First-principles data

CsCl-type IrAl, +3% uniaxial strain along [110] by PET-MAD-S 1.6 (machine-learned potential) → atomic volume 13.7 Å3/atom
Ta3W13 [Amm2], at 10 GPa by PBEsol → atomic volume 15.5 Å3/atom
1T-SiTe2 [P-3m1], +3% uniaxial strain along [11-20] by rVV10 → atomic volume 28.9 Å3/atom
TlGaTe2 [I4/mcm] by PET-MAD-S 1.6 (machine-learned potential) → atomic volume 31.7 Å3/atom [observed: volume 30.48 Å³/atom (diffraction)]
Ga2SiO5 [Pnma], at 3 GPa by r²SCAN → atomic volume 11.1 Å3/atom
Y2FeCoGe4 [C2], Amm2 order by r²SCAN → atomic volume 17.7 Å3/atom
Mg2CdTe3 [I4/mmm] by PBEsol → atomic volume 26.3 Å3/atom
1T-Nb2CS2 [P-3m1] by r²SCAN+D3(BJ) → atomic volume 15.9 Å3/atom [observed: volume 15.82 Å³/atom (diffraction)]
CoFeBi2O8 [Cmmm], at 1.5 GPa by PBEsol → atomic volume 11.5 Å3/atom
L1₁-ordered PtCu, -1% uniaxial strain along [11-20] by MACE-MPA-0 (machine-learned potential) → atomic volume 13.9 Å3/atom
In2B3N4As [Imm2] by r²SCAN+D3(BJ) → atomic volume 11.5 Å3/atom
ordered CaHf0.5Zr1.5Ir2 [C222] by r²SCAN → atomic volume 22.3 Å3/atom
Sb3AsS3 [R-3m], -1.5% biaxial strain in the (0001) plane by rev-vdW-DF2 → atomic volume 24.7 Å3/atom
La2Ni4GaSi3 [P-4m2] by r²SCAN → atomic volume 16.3 Å3/atom
CoB [Pnma] by PBEsol → atomic volume 7.5 Å3/atom [observed: volume 7.86 Å³/atom (diffraction)]
P2TeSeS [C2/m] by PBEsol+D3(BJ) (remark: doubtful: it relaxed to a cell whose proportions differ from the given one's by over 8%) → atomic volume 20.0 Å3/atom